First-principles data

crystal  symmetry  system  experimental value  method  remark  result
diantimony trisulfide  C2/m  two-dimensional structure, 1 ML  -  r²SCAN  -  electron affinity χ 4.7 eV
PtNi$_{2}$ (100)  Immm  slab thickness = 4.0 Å  -  PBE  -  total magnetic moment per atom 0.7 μ_B/atom
ordered Ga$_{0.25}$Al$_{0.75}$ (010)  C2/m  slab thickness = 14.6 Å  -  PBE  -  density of states within about 0.2 eV of the Fermi energy 0.401 states/eV per atom
Y$_{2}$CO  R-3m  -  -  PBEsol  -  density of states within about 0.4 eV of the Fermi energy 0.149 states/eV per atom
clinopyroxene magnesium metagermanate (001)  C2/c  slab thickness = 5.1 Å  -  PBE  -  surface formation energy 1.0 J/m^2
InAlP2  Cm  -  Al0.5In0.5P (alloy, F-43m): smallest direct gap 2.69 eV (film, 5 K)  PBEsol+D3(BJ)  -  calculated E$_{gap}$ 1.5 eV
CuPt-ordered InP$_{0.5}$As$_{0.5}$  R3m  -  -  PBEsol  -  calculated HOMO-LUMO energy gap ΔE$_{HL}$ 0.038 eV
Si$_{2}$CO$_{2}$  -  gallium at the silicon position in a sheet, sublattice concentration 1/8  -  PBEsol  doubtful  vacuum work function 6.9 eV
MgAu$_{2}$PbSn$_{2}$  R3m  bismuth at the lead position, sublattice concentration 1/4  -  LDA  doubtful: it includes the strain energy of another functional's geometry  substitutional energy 0.0 eV
CoNiSi$_{2}$ (010)  Pmn2$_{1}$  slab thickness = 5.1 Å  -  PBEsol  doubtful: it includes the strain energy of another functional's geometry  surface formation energy 2.8 J/m^2
Hf$_{3}$NbN$_{4}$  C2/m  -  -  r²SCAN  -  density of states within about 0.2 eV of the Fermi energy 0.314 states/eV per atom
wurtzite indium mononitride  -  neutral lithium in an interstitial position, periodic cell with 36 atoms  -  PBE+D3  -  calculated HOMO-LUMO energy gap ΔE$_{HL}$ 0.000 eV